Calculated properties

- Na2TiMoO6 [R3], +3% isotropic strain within the (0001) plane: PET-OMAD-S (machine-learned potential) volume per atom 11.8 Å³/atom
- B<sub>2</sub>NP [R3m, no. 160], +1.6% uniaxial strain along [0001]: PET-MAD-S 1.6 (machine-learned potential) volume per atom 8.9 Å³/atom
- Hg<sub>6</sub>SSe<sub>5</sub> [P3m1, no. 156]: DFT (r2SCAN) volume per atom 29.0 Å³/atom
- Ta2NbN3 [Pmm2]: PET-OMat-S (machine-learned potential) volume per atom 11.6 Å³/atom
- Cs4WSeO6 [P3]: PET-MAD-S 1.6 (machine-learned potential) volume per atom 26.5 Å³/atom
- TiAl2 [Cmmm]: EAM (force field) volume per atom 17.1 Å³/atom [measured: volume 16.09 Å³/atom (diffraction)]
- Ca4BiAs [I4mm], at 1 GPa: PET-OMAD-S (machine-learned potential) volume per atom 28.4 Å³/atom
- NaAlGa [P4/nmm]: SevenNet-l3i5 (machine-learned potential) volume per atom 22.2 Å³/atom